DFT results

Ca2ZnGa4Al3 (P-4m2), neutral Ga(i) defect, 30-atom supercell; DFT-r2SCAN; maximum host-atom displacement Δr_max 1.127 Å
CsBH4, film, in (001) orientation,, ≈14-Å-thick layer with the outermost H substituted by Br, indices in the ordered crystal's lattice basis; DFT-HSE06; theoretical VBM–CBM gap 0.00 eV
Mg4HfAg5 (P4/mmm), (101) surface, 9.4 Å film; DFT-r2SCAN; vacuum work function 3.71 eV
LuSeO3Cl (Pnma), N(O) defect (2-fold site), 1-in-12 replacement; WC; M_tot per cell 1 μ_B; maximum site-projected spin moment 0.736 μ_B
Hf2Ge (I4/mcm), Ga(Ge) defect, 1-in-8 replacement; rev-vdW-DF2 (remark: doubtful: it includes the strain energy of another functional's geometry); substitution energy 0.51 eV
Mg2Cr2Fe4B7C (Fmm2), middle pair; SevenNet-l3i5 (machine-learned potential); pairwise interaction energy ΔE_int (positive = repulsive) -0.089 eV
alpha-Ga2O3 (R-3c), Be(Ga) defect, 1-in-16 replacement; DFT-PBEsol; M_tot per cell 1 μ_B; maximum site-projected spin moment 0.169 μ_B
Rh2AgZn3 (Cmmm), (010) facet, 19.0 Å thick; DFT-PBEsol; surface energy 1.85 J/m^2
CoNbGe2 (P4/nmm), (101) surface, 13.5 Å film; DFT-HSE06 (remark: doubtful: it includes the strain energy of another functional's geometry); surface energy 1.97 J/m^2
CdHg2Te3 (F222), (110) facet, 9.0 Å thick; v2-sregTM; near-Fermi-level density of states (DOS, window half-width ≈ 0.2 eV) 0.209 states/eV per atom
Cs2HfCl4Br2 (C2/m); DFT-HSE06; minimum nearest-neighbour distance 2.452 Å
Sc2HfS4 (Cmmm), neutral S vacancy (4-fold site), 28-atom cell; DFT-HSE06; near-Fermi-level density of states (DOS, window half-width ≈ 0.4 eV) 0.341 states/eV per atom
Ga3AlSb4 (Pm), Cd(Al) defect, 1-in-4 replacement; DFT-PBEsol; substitution energy 0.59 eV
AuGaBrI3 (P1), nanosheet, 1L; DFT (LDA) (remark: doubtful); conduction band minimum below the vacuum level 4.24 eV
Fe4Al3B2 (P4/mmm), Sn(Al) defect (next to 2 Al, 4 B and 8 Fe), 1-in-12 replacement; DFT-HSE06; near-Fermi-level density of states (DOS, window half-width ≈ 0.4 eV) 0.165 states/eV per atom
LiC2HO2 (P-1); DFT-r2SCAN; V/N 9.7 Å³/atom [observed: volume 9.79 Å³/atom (120 K, diffraction)]